First-principles data

At the DFT-PBEsol level, tetragonal Ca2Cd2O3S in P4/mmm shows a ρ of 5.145 g/cm3, a ⟨dNN⟩ of 2.305 Å, an a-axis length of 3.627 Å, a cell parameter along the c axis of 9.448 Å and a mean bond length between the Ca site and its 6 nearest neighbours of 2.497 Å. According to DFT-PBE, hexagonal platinum(II) sulfide in P63/mmc (remark: doubtful) has a mean carrier speed at the Fermi energy of 4.200 10⁵ m/s. At the PBE+D3(BJ) level, hexagonal TaSTe in P-6m2 shows a ΔHf of -0.70 eV/atom. According to DFT-PBE, Ho2Pt7NiSi in Amm2 has a volume per atom of 17.9 Å³ per atom. At the PET-MAD-S 1.6 (machine-learned potential) level, rhombohedral Sc4C3 in R-3m shows a ΔHf of -0.53 eV/atom. At the PBEsol+D3(BJ) level, trigonal InAlN2 in P3m1 shows a ΘD (elastic) of 519.9 K. At the rigid-ion Morse (force field) level, tetragonal strontium titanate in P4mm (at 6 GPa) shows a volume per atom of 11.7 Å³ per atom. Experimentally, SrTiO3 (Pm-3m) at ambient pressure has a volume of 11.91 Å³/atom (diffraction). According to DFT-PBEsol, SrMg2Bi2 in P-3m1 has an electron effective mass of 0.03 m0. According to PET-MAD-S 1.6 (machine-learned potential), rhombohedral HgSnBi2 in R3m has a bulk modulus of 37 GPa. At the DFT-PBE level, tetragonal In2PAs in P-4m2 shows a bulk modulus of 54 GPa. According to PBE0@PBE, tetragonal CsRbBa2Cl6 in P4/mmm (cell parameters taken from CsRbPb2Cl6) has a computed lowest direct band-gap energy E_dir of 6.523 eV. According to DFT (LDA), NbCu in P-6m2 has a volume per atom of 14.4 Å³ per atom. According to rev-vdW-DF2, monoclinic Sn3GeO4 in Cm (uniaxially strained by +2% along [001]) has a computed lowest direct band-gap energy E_dir of 1.653 eV. At the PBE0@PBE level, triclinic KLi3GeO4 in P-1 shows a computed bandgap energy of 6.20 eV. According to DFT-PBE, rhombohedral Cd2SeTe in R3m ((0001)-plane biaxial strain: -2%) has a strain-induced change in total energy of 5.880 meV per atom and an average of the two in-plane principal stresses (tension taken as positive) of -1.457 GPa. According to vdW-DF-C09, trigonal BaHg2CTe in P3m1 has a ΔHf of 0.08 eV/atom. According to DFT-r2SCAN, ScAlN2 in Pna21 has a ΔHf of -1.74 eV/atom. According to DFT-PBEsol, Sc2InAlN4 in I-4m2 (-0.8% biaxial strain in the (100) plane) has a cell parameter along the c axis of 8.674 Å, a ρ of 5.500 g/cm3, a ⟨dNN⟩ of 2.114 Å, a smallest first-neighbour distance of indium of 2.220 Å, a longest In bond length in the first coordination shell of 2.258 Å and a strain component in the direction normal to (100) of 0.650 %. At the EAM (force field) level, orthorhombic silver in Cmcm shows a ΔE vs. FCC of 130.3 meV per atom. According to DFT-PBE, tetragonal Pb4SnTe5 in I4/mmm has a bulk modulus of 39 GPa. At the MACE-MPA-0 (machine-learned potential) level, monoclinic SnSiO4 in Pc ((001)-plane biaxial strain: +1%) shows a volume per atom of 16.6 Å³ per atom. According to PW91, cubic NiTi2 in Fm-3m has a density of states N(E) averaged over approximately EF ± 0.2 eV of 1.766 states/eV per atom and a mean carrier speed at the Fermi energy of 2.153 10⁵ m/s. According to revPBE, tetragonal Sr2ScS3F in I4mm (at 1.5 GPa) (remark: doubtful) has an electron effective mass of 0.38 m0. According to DFT-PBEsol, cubic sodium niobate has an a-axis length of 3.942 Å, a ρ of 4.442 g/cm3, a ⟨dNN⟩ of 2.134 Å and a shortest interatomic distance involving Nb of 1.971 Å. Experiment gives NaNbO3 (Pm-3m) a = 3.9 Å (E2_1 (perovskite type), listed as cubic, diffraction). Experiment gives NaNbO3 (orthorhombic, Pbcm) a density of 4.55 g/cm³. According to DFT-PBE, Co3IrSiGe in Pm has a mean bond length between the Ir site and its 13 nearest neighbours of 2.647 Å. At the PBE+D3(BJ) level, GaAlN2 in P3m1 (+2% uniaxial strain along [0001], other dimensions held) shows a harmonic mean of the directional hole effective masses of 0.588 m0. At the CHGNet 0.3.0 (machine-learned potential) level, cubic cesium hexachlororuthenate(IV) in Fm-3m (uniaxially strained by +0.75% along [001]) shows a volume per atom of 32.7 Å³ per atom. According to DFT-HSE06, a sheet of SnGeS4 (on the lattice of SnGeSe4) has an electron affinity (EA) of 5.69 eV. At the DFT-PBEsol level, C54-titanium disilicide (under biaxial strain of +2% in the (001) plane, other dimensions fixed) shows a density of states N(E) averaged over approximately EF ± 0.2 eV of 0.375 states/eV per atom. According to DFT-PBE, monoclinic GaIn2BP4 in Pm (remark: doubtful: the gap is so narrow that the bands may be inverted) has an electron effective mass of 0.13 m0. According to SevenNet-l3i5 (machine-learned potential), LuCrO3 in Pnma (remark: not the ground state) has a volume per atom of 11.0 Å³ per atom. At the vdW-DF-cx level, monoclinic HfSi5Ge6 in Cm shows a volume per atom of 21.1 Å³ per atom.